Boltzmann equation in PET-MAD, on a structure that the potential relaxed and DFT didn't run on SrO (Fm-3m), temperature: 300, grain: 20 finished: coherence fraction κ_C/κ_L at 300 K (MLIP, BTE) = 0.88 %, relative contribution of four-phonon processes to the scattering of heat-carrying modes at 300 K, from the Boltzmann transport equation with a machine-learned potential = 11.9 %, phonon mean free path at 50% cumulative lattice thermal conductivity at 300 K (BTE, machine-learning potential) = 93.0 nm, a-axis lattice thermal conductivity at 300 K (BTE, machine-learned potential) = 12.93 W/(m·K), lattice thermal conductivity along the b axis at 300 K from the Boltzmann transport equation with a machine-learning potential = 12.93 W/(m·K), phonon thermal conductivity along the c axis at 300 K from the BTE with an ML potential = 12.93 W/(m·K); vs experiment: thermal conductivity 10 W/(m K) (300 K), thermal conductivity 10 W/(m K) (ceramic, 298 K)